Calculated properties

## Ti$_{6}$O in #162, +1% axial strain in the [0001] direction
GFN1-xTB (tight binding) results
E(ε) − E(0): 1.214 meV atom⁻¹
applied uniaxial stress (σ > 0 for tension): 1.738 GPa

## HgCu8 in I4/mmm
MS-B86bl results
remark: doubtful: it includes the strain energy of another functional's geometry
formation enthalpy: 0.05 eV/atom

## BeCdGe$_{2}$P$_{4}$ in #82
DFT-PBEsol results
atomic volume: 19.7 Å³ per atom

## MgAgAs-type TiPtGe
WC results
calculated lowest direct bandgap: 1.779 eV

## Ba$_{2}$CoZnO$_{2}$S$_{2}$ in #156
BEEF-vdW results
highest spin moment of any atom: 2.386 μB
median optical transition energy: 5.338 eV

## MoRh8 in I4/mmm, -2% biaxial strain in the (001) plane
GFN1-xTB (tight binding) results
E(ε) − E(0): 10.11 meV atom⁻¹
average in-plane normal stress (+ tensile, − compressive): -5.635 GPa

## PbCdZnSe$_{3}$ in #156
PET-OMat-S (machine-learned potential) results
single-crystal elastic constant C11: 45.75 GPa
single-crystal elastic constant C12: 34.55 GPa
single-crystal elastic constant C13: 28.03 GPa
single-crystal elastic constant C33: 63.82 GPa
single-crystal elastic constant C44: -22.78 GPa

## Ti$_{2}$CdCl$_{4}$ in #12
DFT-PBEsol results
avg. NN distance at the Cl site (3 neighbors): 2.465 angstrom

## In$_{3}$GaGe$_{4}$O$_{14}$ in #166
B3PW91 results
calculated electronic band gap: 3.26 eV

## C34H28N4 in C2/m
rVV10 results
calculated electronic band gap: 0.86 eV

## SbAs in Pmma, Pmma order with 33% unlike pairs
DFT (LDA) results
remark: doubtful
electronic DOS in a window of about ±0.4 eV centered on the Fermi energy: 0.214 states/eV per atom

## C$_{2}$H$_{4}$FNS in #2
DFT (LDA) results
atomic volume: 9.9 Å³ per atom

## Ca6In2O in Fm-3m
SevenNet-l3i5 (machine-learned potential) results
formation enthalpy: -0.91 eV/atom

## Ruddlesden–Popper Sr3Ti2O7 in I4/mmm, +1.5% biaxial strain in the (100) plane
hybrid DFT (HSE06) results
atomic volume: 13.1 Å³ per atom
lab value: unstrained Sr3Ti2O7 (I4/mmm): volume 12.92 Å³/atom (diffraction)

## Sc$_{5}$MnPd$_{4}$ in #123
r2SCAN+rVV10 results
atomic volume: 17.9 Å³ per atom

## MnFe5Al6 in P4/mmm, +3.38% shear strain between [110] and [001]
PBEsol+DMFT results
largest local d moment surviving at long times in the paramagnet: 2.112 μB
instantaneous d-shell moment (maximum over sites): 2.642 μB